Calculated properties

## Ga₂InSb₃ [Imm2], (100) slab, 8.8 Å thick layer
PBEsol results
VBM depth below vacuum: 4.55 eV

## Al₂LaCeSi₂ [Imm2], (010) slab, 4.3 Å thick layer
PBE results
magnetic moment: 0.25 μB/atom

## ReMoNb₂S₈ [Pmm2], neutral Nb vacancy defect (Vac(Nb)) (site 2 of 2), 24 atoms per supercell
PBE+D3(BJ) results
average DOS within approximately ±0.4 eV of the Fermi level: 0.567 states/eV per atom

## TaTiSi₄ [C2/m], (110) slab, 3.4 Å thick layer
PBE results
avg. NN distance rNN: 2.446 Å
distance between the top and bottom atomic planes of the slab: 2.501 Å
minimum nearest-neighbour distance: 2.390 Å

## LiGaI4 [P-4m2]
PBE+D3(BJ) results
length of lattice vector a: 4.347 Å
cell length c: 10.74 Å
mass per unit volume: 4.779 g/cm^3
avg. NN distance rNN: 2.702 Å
mean nearest-neighbour (NN) distance of gallium for a coordination number of 4: 2.689 Å

## AlP, (110) film, about 8 Å thick
HSE06 results
EA: 4.11 eV

## Au₂K₂GeSe₄ [Fddd], (010) slab, 7.0 Å thick layer
LDA results
EA: 3.45 eV

## ordered MgS₀.₅Se₀.₅ [R3m], Cd dopant on a Mg site (Cd(Mg)) (next to 3 S and 1 Se), 1/14 substitution
LAK results
remark: doubtful: it includes the strain energy of another functional's geometry
substitution energy E_sub: 1.37 eV

## Sc3AlN4 [C2/m], (010) surface, 4.6 Å film
PBEsol results
EA: 3.28 eV

## In₂Au [P4/nmm], neutral interstitial O atom (Oᵢ), 24-atom simulation cell, In-rich chemical potentials
PBE results
defect formation energy: -1.72 eV

## AuAl [Pnma], (001) surface, 9.4 Å film
PBEsol results
avg. NN distance rNN: 2.568 Å
distance between the top and bottom atomic planes of the slab: 7.825 Å
minimum nearest-neighbour distance: 2.544 Å

## ordered Al₀.₂₅Ga₀.₇₅Te₀.₂₅Se₀.₂₅S₀.₅, free-standing 2D crystal
PBEsol results
calculated bandgap: 1.05 eV

## TiZrHfN₃ [P3m1], neutral N vacancy defect (Vac(N)) (next to 3 Hf and 3 Ti), 24-atom cell, chemical potentials of the pure elements
PET-OMAD-S (machine-learned potential) results
defect formation energy: 3.16 eV

## Bi2Sb2SeTe2S3, sheet
PET-OMAD-S (machine-learned potential) results
remark: doubtful: the cell and its end members may not have kept one structure
E_mix (reference: Bi₂Sb₂SeTe₅ and Bi₂Sb₂SeS₅ sheets of the same type): -3.784 meV/atom

## yttrium niobate [P2/c], (001) slab, 7.9 Å thick layer
RPBE results
VBM depth below vacuum: 6.80 eV

## 2H-silver, -0.75% biaxial strain in the (0001) plane
r2SCAN results
average DOS within approximately ±0.4 eV of the Fermi level: 0.273 states/eV per atom

## pyrochlore silver antimonate
PBEsol results
length of lattice vector a: 10.29 Å
lab value: a = 10.244 Å (298 K, diffraction)

## MoW₂N₃ [P6̄2m]
PBE results
length of lattice vector a: 4.973 Å
cell length c: 2.884 Å
mass per unit volume: 13.60 g/cm^3
avg. NN distance rNN: 2.192 Å
minimum nearest-neighbour distance: 2.186 Å

## AlGa₂As₂Sb [P3m1]
PBE results
formation enthalpy: -0.29 eV per atom

## SnGeSSe [R3m], (11-20) surface, 4.0 Å film
PBEsol results
VBM depth below vacuum: 4.86 eV

## TiNbN2 [P3m1], (11-20) surface, 8.0 Å film
PBE results
surface energy γ: 1.27 J/m2

## SnGe [P63mc]
PET-MAD-S 1.6 (machine-learned potential) results
atomic volume: 29.1 Å3/atom

## ordered InAs₀.₈Sb₀.₂ [R3m], (112̄0) slab, 8.7 Å thick layer
LDA results
VBM depth below vacuum: 4.92 eV

## AlAg [P3m1], Zn dopant on an Al site (Zn(Al)) (site 3 of 4), doped with 6.25% zinc
PBEsol results
average DOS within approximately ±0.4 eV of the Fermi level: 0.315 states/eV per atom

## ordered CdSe₀.₅Te₀.₅ [R3m], (112̄0) slab, 4.5 Å thick layer
HSE06@PBE results
calculated bandgap: 2.67 eV

## Al₅Ga₂As₇ [P1], neutral Ga antisite on the Al site (Ga(Al)) (site 3 of 3), 28-atom cell, chemical potentials of the pure elements
PBE results
remark: doubtful: it includes the strain energy of another functional's geometry
defect formation energy: 0.29 eV

## ordered Sn₀.₁₂₅Ge₀.₂₅Si₀.₆₂₅ [P3m1], Ga dopant on a Ge site (Ga(Ge)) (next to 1 Ge and 3 Si), 1/8 substitution
LDA results
remark: doubtful: it includes the strain energy of another functional's geometry
substitution energy E_sub: -0.04 eV

## SnHfO₄ [I4₁md], N dopant on an O site (N(O)) (next to 2 Hf and 1 Sn), doped with 12.5% nitrogen
HSE06@PBE results
calculated HOMO-LUMO gap: 2.258 eV
net spin magnetisation per cell: 1 μB
maximum spin magnetic moment on a single atom: 0.283 μB

## MoW₂Si₆ [Fmmm]
PBEsol results
frequency of the lowest Γ-point optical mode (negative values denote imaginary frequencies): 138.7 1/cm

## w-aluminum nitride, C dopant on a N site (C(N)), doped with 6.25% carbon
PBE+D3 results
net spin magnetisation per cell: 1 μB
maximum spin magnetic moment on a single atom: 0.515 μB

## GaAlO3 [R3c]
PBEsol results
calculated direct band gap: 3.981 eV
lab value: GaAlO3 (alloy, R-3c): band gap = 6.45 eV (film, XPS energy-loss onset)

## Al₃PAs₂ [Imm2], (010) slab, 18.0 Å thick layer
PBE results
EA: 4.40 eV